Ba3BeO5 in #11; r²SCAN; mean atomic volume 18.5 A^3/atom
zinc-blende InP in F-43m; HSE; mean atomic volume 25.7 A^3/atom; vs experiment: volume 25.27 Å³/atom (diffraction)
Nb7MoCo8Sn8 in F-43m; r²SCAN; mean atomic volume 17.3 A^3/atom
BiNaCs2O3 in #198; HSE; mean atomic volume 27.9 A^3/atom
Ba2ZnUO6 in Fm-3m; HSE; mean atomic volume 14.8 A^3/atom
CaNa2TeBr2 in #72; r²SCAN; mean atomic volume 29.0 A^3/atom
Zr2SiAsSe2 in #11; r²SCAN; mean atomic volume 19.2 A^3/atom
V11S21 in #148; r²SCAN; mean atomic volume 18.3 A^3/atom
LiNi12In28 in Pm-3m; r²SCAN; mean atomic volume 19.1 A^3/atom
Al2GaCuNi2 in #164; r²SCAN; mean atomic volume 12.1 A^3/atom
stibiotantalite (TaSbO4); r²SCAN; mean atomic volume 13.6 A^3/atom; vs experiment: TaSbO4 (Pnna): volume 13.37 Å³/atom (diffraction)
Al8BeMg5Si6C15 in #63; DFT-LDA; mean atomic volume 10.5 A^3/atom